DFT results

[DFT-r2SCAN] NbRh4Si2 (space group P42/mnm): formation energy = -0.6 eV atom⁻¹
[DFT-r2SCAN] Mn2C (space group Pbcn), (121) surface: surface energy γ = 1.9 J/m²
[DFT-HSE06] Be26Si3P16 (space group C222): calculated bandgap energy = 0.8 eV
[DFT-r2SCAN] Bi2O3 (bismuth oxide) (space group I-43d, No. 220): cell volume per atom = 22 A^3/atom [expt.: Bi2O3 (P-421c): volume 16.91 Å³/atom (diffraction)]